DFT results

NiPtFeMn (space group Pmmm) (+2% biaxial strain in the (100) plane) was studied in revPBE (remark: not the ground state), where its N(E) within ~0.2 eV of E$_{F}$ equals 1.118 states/eV per atom, its degree of spin polarisation around E$_{F}$ equals -1.81 % and its maximum site-projected spin moment equals 3.031 μ_B.
Within PW91, Sn$_{2}$CGe (space group Pm) (at 3 GPa) is found to have a V/N of 19.5 Å³ per atom.
Within MACE-MPA-0 (machine-learned potential), Ti7IrSi8 (space group Pm) (+1% biaxial strain in the (001) plane) is found to have an energy relative to the unstrained structure of 1.921 meV/atom and an average of the two in-plane principal stresses (tension taken as positive) of 2.118 GPa.
OsNbNa$_{2}$O$_{6}$ (space group R$\bar{3}$) was studied in DFT-PBEsol, where its computed band gap E$_{g}$ equals 0.00 eV.
Within DFT-PBE, B3 ZnO (-1.5% biaxial strain in the (111) plane, other dimensions held) (remark: without LO-TO splitting) is found to have a highest optical phonon frequency at Γ of 385 cm-1. Measurements on ZnO (P63mc) find a highest zone-centre phonon of 552 cm⁻¹ (the silent B1 mode, at 10 K, by inelastic neutron scattering, on a single crystal).
Hg$_{3}$PbSeTe$_{3}$ (space group P4/mmm) (at 6 GPa) was studied in DFT-PBEsol, where its V/N equals 25.3 Å³ per atom.
Within GW (G₀W₀@PBE), rock-salt NaBr (space group Fm-3m) is found to have a computed smallest valence-to-conduction band gap at the same k-point of 6.403 eV. Experimentally, it has a band gap of 7.5 eV (NaCl structure).
Within DFT-PBE, HfFe$_{2}$SrO$_{6}$ (space group R32) (remark: not the ground state) is found to have a V/N of 11.1 Å³ per atom.
Within GFN1-xTB (tight binding), SnGe7Si4 (space group Cm) is found to have a V/N of 24.1 Å³ per atom.
NaCl-type TlI was studied in DFT-PBEsol, where its static ε$_{r}$ equals 16.9. In the lab, TlI (Cmcm) shows a static permittivity of 20.4.
Within MACE-MPA-0 (machine-learned potential), PbGe$_{3}$Se$_{3}$Te (space group P4/mmm) is found to have a lowest ω$_{opt}$(Γ) (< 0 if imaginary) of -120.1 cm-1.
Within DFT (LDA), KCsNO$_{8}$Cl (space group I$\bar{4}$m2) is found to have a formation energy from the elements of -0.70 eV atom⁻¹.
Within DFT-PBEsol, a freestanding sheet of ZrHfSiGeTe$_{8}$ (on the lattice of HfTiSiGeTe8) is found to have a valence band maximum below the vacuum level of 4.50 eV.
Ga2AsBr (space group #160) was studied in DFT (LDA), where its lowest ω$_{opt}$(Γ) (< 0 if imaginary) equals 35.99 cm-1.
Within DFT-PBE, In4PAs2Sb (space group Pm) (remark: without LO-TO splitting) is found to have a highest optical phonon frequency at Γ of 281 cm-1.
NiCoFe$_{2}$ (space group Pmm2) was studied in DFT-PBEsol, where its V/N equals 10.9 Å³ per atom.
TiSnPb$_{2}$O$_{6}$ (space group P4/mmm) (at 4 GPa) was studied in DFT-PBEsol, where its a-axis lattice constant equals 3.981 Å, its cell length c equals 7.912 Å, its calculated density equals 8.967 g/cc, its nearest-neighbor distance averaged over all atoms equals 2.117 Å, its distance from oxygen to the closest atom in its first coordination shell equals 1.905 Å and its maximum first-shell O–neighbour separation r$_{max}$ equals 2.051 Å.
Within DFT (LDA), zinc blende SnS is found to have a structural energy difference relative to the Pnma form of 410.0 meV/atom.
Within DFT-PBEsol, Ti$_{3}$HfO$_{8}$ (space group I$\bar{4}$2m) (on the lattice of HfZr3O8) is found to have a computed band gap E$_{g}$ of 2.03 eV.
Al$_{3}$As$_{2}$Sb (space group P3m1) was studied in GW (G₀W₀@LDA), where its computed band gap E$_{g}$ equals 1.18 eV.
Within DFT-HSE06, a freestanding sheet of SnZrTe$_{4}$ (remark: doubtful: this k-mesh is coarse for a metal) is found to have a workfunction of 5.34 eV.
Within HSEsol, InHF$_{2}$ (space group P4/mmm) (on the lattice of ScHF2) is found to have a computed smallest valence-to-conduction band gap at the same k-point of 3.887 eV.
Within DFT-HSE06, SbVS$_{4}$ (space group P$\bar{6}$m2) is found to have a net spin moment of 0.23 μB per atom.
GdRu2Ge2 (space group #139) was studied in DFT-PBEsol, where its N(E) within ~0.2 eV of E$_{F}$ equals 0.578 states/eV per atom, its degree of spin polarisation around E$_{F}$ equals -7.24 % and its maximum site-projected spin moment equals 6.803 μ_B.